First-principles data

Compound & Symmetry & System & experiment & Method & Remark & Formation energy [eV per atom] \\
\hline
Al4C2Ge & No. 160 & - & - & SCAN & doubtful: it includes the strain energy of another functional's geometry & 0.07 \\
niobium tungsten molybdenum sulfide (NbWMoS6) & - & atomically thin sheet & - & r²SCAN & doubtful: it includes the strain energy of another functional's geometry & -1.02 \\
yttrium scandium indium nitride (Y2ScInN4) & No. 160 & - & - & MACE-MPA-0+D3(BJ) (machine-learned potential) & - & -1.40 \\
manganese tin oxide (Mn7SnO12) & No. 148 & - & - & PBE+U & - & -1.90 \\
intermetallic TiWRh4 & No. 216 & - & - & PW91 & doubtful: it includes the strain energy of another functional's geometry & 0.00 \\
Sr2Ge2As3Cl3 & Cm & - & - & GGA-PBE & - & -0.97 \\
intermetallic Ga2Ir & No. 123 & - & - & DFT-LDA & - & -0.25 \\
silver mercury indium selenide (AgHg2InSe4) & No. 8 & - & - & DFT-LDA & doubtful: it includes the strain energy of another functional's geometry & -0.22 \\
intermetallic W2Ga3 & No. 83 & - & - & PET-OMat-S (machine-learned potential) & - & 0.30 \\
ZnGeS3 & No. 160 & - & - & PBE+D3(BJ) & - & -0.38 \\
B2NP & No. 12 & - & - & PET-MAD-S 1.6 (machine-learned potential) & doubtful: it includes the strain energy of another functional's geometry & -0.30 \\
sodium bromide & No. 194 & P-62m symmetry prior to optimization & NaBr (Fm-3m): formation enthalpy = -359.9 kJ/mol (298 K, thermochemical tables) & PET-MAD-S 1.6 (machine-learned potential) & - & -1.84 \\
scandium indium aluminum nitride (Sc3InAl2N6) & No. 38 & - & - & r²SCAN & - & -1.48 \\
rock-salt germanium carbide & - & - & - & PET-MAD-S 1.6 (machine-learned potential) & doubtful: it includes the strain energy of another functional's geometry & 1.26 \\
aluminum lutetium oxide (AlLuO3) & No. 156 & - & - & GGA-PBE & - & -2.97 \\
NiSr2B6O12 & No. 148 & - & - & PBE+U & - & -2.86 \\
TiSrO2Se & No. 25 & - & - & GGA-PBEsol & - & -2.43 \\
copper zinc oxide (Cu2Zn3O5) & No. 44 & - & - & SevenNet-l3i5 (machine-learned potential) & - & -0.96 \\
Ag2NiSn & Fm-3m & - & - & AM05 & - & 0.13 \\
intermetallic Pt3Zn2Al & No. 123 & - & - & GGA-PBE & - & -0.71 \\
B3AsSb2 & No. 119 & - & - & GGA-PBE & doubtful: it includes the strain energy of another functional's geometry & 0.28 \\
hafnium silicide (Hf3Si2) & No. 127 & - & - & r²SCAN & - & -0.84 \\
MgSn4O5 & P63mc & - & - & GGA-PBEsol & - & -1.31 \\
cesium potassium magnesium telluride (CsKMgTe2) & No. 115 & - & - & GGA-PBEsol & - & -0.71 \\
LaLi3PAs & No. 156 & - & - & AM05 & - & -1.01 \\
Mg3Cd3S5Se & P3m1 & - & - & PET-OMat-S (machine-learned potential) & - & -1.01 \\
RbPdCoF5 & Imma & - & - & PBE+U & - & -2.11 \\
intermetallic La2AuAgAl6 & No. 99 & - & - & GGA-PBEsol & - & -0.56 \\
cesium potassium cadmium selenide (CsKCdSe2) & No. 115 & - & - & GGA-PBEsol & - & -0.63 \\
intermetallic CoNi3Ag2Sn2 & No. 6 & - & - & r²SCAN & doubtful: it includes the strain energy of another functional's geometry & 0.09 \\
Al4P3As & No. 38 & - & - & GGA-PBE & - & -0.59 \\
intermetallic Co3Fe & No. 12 & - & - & GGA-PBEsol & - & 0.03 \\